First-principles data

Q: What does GFN1-xTB (tight binding) give for GaAlP2 (R-3m) (+2% biaxial strain in the (0001) plane) (remark: without LO-TO splitting)?
A: The ω_max(Γ) is 390 1/cm.

Q: What does r²SCAN give for YInSc2N4 (P2/m, monoclinic) (remark: without LO-TO splitting)?
A: The ω_max(Γ) is 627 1/cm.

Q: What does r²SCAN give for GaBaSb (P3m1, trigonal) (remark: without LO-TO splitting)?
A: The ω_max(Γ) is 162 1/cm.

Task: estimate the PET-OMAD-S (machine-learned potential) result for wurtzite GaSb (P63mc) (remark: without LO-TO splitting).
Answer: ω_max(Γ) 214 1/cm
When GaSb (zinc blende, F-43m) is measured, the highest zone-centre phonon is 225.6 cm⁻¹ (Raman scattering).

Q: What does MACE-MPA-0 (machine-learned potential) give for GaPtBa (P4/nmm, tetragonal) (remark: without LO-TO splitting)?
A: The ω_max(Γ) is 173 1/cm.

Q: What does optPBE-vdW give for Ag2HgGeS3Te (Cm) (-1.5% biaxial strain in the (001) plane) (remark: without LO-TO splitting)?
A: The ω_max(Γ) is 341 1/cm.

Q: What does PBEsol give for ordered AlP0.2Sb0.8 (Imm2, orthorhombic) (remark: without LO-TO splitting)?
A: The ω_max(Γ) is 403 1/cm.

Task: estimate the PBEsol+D3(BJ) result for nitrogen (N) (C2/c, monoclinic) (at a pressure of 4 GPa) (remark: without LO-TO splitting).
Answer: ω_max(Γ) 2443 1/cm
Experimentally, N2 (Pa-3) at ambient pressure has a highest zone-centre phonon of 2328 cm⁻¹ (Raman).

Q: What does WC give for Pt2ZnGa2 (P-3m1) (remark: without LO-TO splitting)?
A: The ω_max(Γ) is 224 1/cm.

Task: estimate the r²SCAN result for Zn6S5Se (P3m1, trigonal) (remark: without LO-TO splitting).
Answer: ω_max(Γ) 339 1/cm

Task: estimate the PBEsol result for AlMgY2 (P4/mmm, tetragonal) (remark: without LO-TO splitting).
Answer: ω_max(Γ) 238 1/cm

Task: estimate the PBEsol result for indium niobate (InNbO4) (Pnc2, orthorhombic) (remark: without LO-TO splitting).
Answer: ω_max(Γ) 819 1/cm
Experimentally, InNbO4 (P2/c) has a highest zone-centre phonon of 817 cm⁻¹ (powder, Raman spectroscopy).

Q: What does r²SCAN give for Pt7PdGe2 (Cm, monoclinic) (remark: without LO-TO splitting)?
A: The ω_max(Γ) is 258 1/cm.

Q: What does MEAM (force field) give for Co4Fe (I4/m, tetragonal) (remark: without LO-TO splitting)?
A: The ω_max(Γ) is 284 1/cm.

Q: What does r2SCAN+D4 give for Mg3ZnS4 (R-3m) (remark: without LO-TO splitting)?
A: The ω_max(Γ) is 400 1/cm.

Task: estimate the PET-OMAD-S (machine-learned potential) result for chromium tetraboride (CrB4) (Immm, orthorhombic) (-0.8% (001) biaxial strain) (remark: without LO-TO splitting).
Answer: ω_max(Γ) 939 1/cm

Q: What does PBEsol give for Co4FeGe3 (P4/mmm, tetragonal) (remark: without LO-TO splitting)?
A: The ω_max(Γ) is 249 1/cm.

Q: What does r²SCAN give for Al2CuSc (P4/mmm, tetragonal) (remark: without LO-TO splitting)?
A: The ω_max(Γ) is 368 1/cm.

Q: What does PBEsol give for Ti3RuCd2 (P4/mmm) (remark: without LO-TO splitting)?
A: The ω_max(Γ) is 289 1/cm.

Task: estimate the HSE06 result for GePb4C (Cm, monoclinic) (remark: without LO-TO splitting).
Answer: ω_max(Γ) 629 1/cm

Q: What does PBEsol give for ordered Mg0.5Hg0.5O (R-3m, rhombohedral) (remark: without LO-TO splitting)?
A: The ω_max(Γ) is 669 1/cm.

Q: What does HSEsol give for zirconium dialuminide (ZrAl2) (P6/mmm, hexagonal) (uniaxial strain ∥ [1-100]: -4.5%) (remark: without LO-TO splitting)?
A: The ω_max(Γ) is 465 1/cm.

Q: What does N12 give for Sn2HfO6 (P-31m, trigonal) (uniaxial strain ∥ [0001]: +1.2%) (remark: without LO-TO splitting)?
A: The ω_max(Γ) is 712 1/cm.

Task: estimate the LDA result for NaScTe2 (P-421m, tetragonal) (remark: without LO-TO splitting).
Answer: ω_max(Γ) 264 1/cm